DFT results

In the lab, Sm (R-3m) shows an ordered moment of 0.1 μB (rhombohedral, for Sm).
Task: estimate the DFT (r2SCAN) result for alpha-Sm in R-3m (remark: 4f moments left out).
Answer: spin moment of samarium 0.22 μ_B

Task: estimate the DFT (LDA) result for Zn2MoO4(SeO3) in #4.
Answer: E_form -1.7 eV/atom

Experimentally, GaBr3 (P21/c) has a volume of 32.76 Å³/atom (diffraction).
Task: estimate the PBE0 result for GaBr3 (gallium bromide) in #14.
Answer: average volume per atom 43 Å³ per atom

As measured, CuGaSe2 (I-42d) has a = 5.61, c = 11 Å (chalcopyrite, 298 K).
Task: estimate the r2SCAN+rVV10 result for chalcopyrite CuGaSe2.
Answer: a 5.583 angstrom and c-axis length 11.045 angstrom